- HfO6Sr2Zr (#38): DFT-PBEsol volume per atom 14.0 A^3/atom
- LaTaO4 (P-4m2): DFT-PBEsol volume per atom 12.3 A^3/atom; vs observed: LaTaO4 (Cmc21): volume 13.61 Å³/atom (diffraction)
- Ge2Te5Ti2 (#164), under uniaxial strain of +3% in the [11-20] direction: rev-vdW-DF2 volume per atom 26.1 A^3/atom
- GaIn5N6 (#157): DFT (LDA) volume per atom 14.4 A^3/atom
- S5SeW3 (#8): PET-OMat-S+D3(BJ) (machine-learned potential) volume per atom 18.1 A^3/atom
- InGa3S4 (P3m1), -1.5% uniaxial strain along [1-100]: DFT (LDA) volume per atom 21.3 A^3/atom
- Hg5SSe2Te2 (Imm2): PET-OMAD-S+D3(BJ) (machine-learned potential) volume per atom 29.3 A^3/atom
- AsEuGaRu2 (#107), (001) in-plane biaxial strain of +1.5%: DFT-PBE volume per atom 19.1 A^3/atom
- Cd2TiGeO6 (R3), +1% biaxial strain in the (0001) plane: DFT-PBE volume per atom 12.2 A^3/atom
- ordered InAs0.4Sb0.6 (#160): PET-OMat-S (machine-learned potential) volume per atom 33.7 A^3/atom
- CrN (#194): DFT-PBE volume per atom 8.1 A^3/atom; vs observed: CrN (Fm-3m): volume 8.92 Å³/atom (diffraction)
- Bi2O6PbSn (#146): MACE-MPA-0+D3(BJ) (machine-learned potential) volume per atom 15.8 A^3/atom
- MoS4Ta (#164): PBE+D3(BJ) volume per atom 18.1 A^3/atom
- MgO8Rh4Zn (#216): SevenNet-0+D3(BJ) (machine-learned potential) volume per atom 11.3 A^3/atom
- LaO3Y (#167): DFT (LDA) volume per atom 14.7 A^3/atom
- WTaIrPt (Pmm2), at 8 GPa: DFT (r2SCAN) volume per atom 15.2 A^3/atom
- Hg2SSe (P4/mmm): SevenNet-0 (machine-learned potential) volume per atom 23.3 A^3/atom
- ordered AlP0.75As0.25 (#38), (001) in-plane biaxial strain of -1%: PET-MAD-S 1.6 (machine-learned potential) volume per atom 20.9 A^3/atom
- AlAs4Ga6P3 (#160): DFT-PBEsol volume per atom 21.6 A^3/atom
- CrO3Y (#62), (001) in-plane biaxial strain of +1.5%: PET-OMat-S (machine-learned potential) (remark: not the ground state) volume per atom 11.6 A^3/atom
- CdClI2Mg2P (#123), under uniaxial strain of -1% in the [001] direction: PET-OMAD-S (machine-learned potential) volume per atom 25.6 A^3/atom
- CuHfMnP (#141): DFT-PBE volume per atom 14.2 A^3/atom
- PdPtSi2 (#31), (001) in-plane biaxial strain of +0.8%: DFT (LDA) volume per atom 14.7 A^3/atom
- In2GaAlS6 (R3), at 4 GPa: DFT-PBE volume per atom 19.4 A^3/atom
- CoO4Pt2Zn (#10): PET-MAD-S 1.6 (machine-learned potential) volume per atom 10.7 A^3/atom
- TiSnSi2O8 (Pm): DFT (r2SCAN) volume per atom 9.5 A^3/atom
- In6Ga2Te3Se5 (Pm), -1% biaxial strain in the (001) plane: r²SCAN+D3(BJ) volume per atom 30.3 A^3/atom
- P2MnFeO6 (R3m): DFT-PBEsol volume per atom 14.0 A^3/atom
- Ge2NbO8Sc (#82), under uniaxial strain of +2% in the [001] direction: MACE-MPA-0 (machine-learned potential) volume per atom 10.5 A^3/atom
- Al9Ta2Ti (#69): MACE-MPA-0 (machine-learned potential) volume per atom 15.4 A^3/atom
- CGeSi2 (#156), (0001) in-plane biaxial strain of +3%: PET-OMAD-S (machine-learned potential) volume per atom 15.5 A^3/atom
- O5SbTa (#63): PET-MAD-S 1.6 (machine-learned potential) volume per atom 18.1 A^3/atom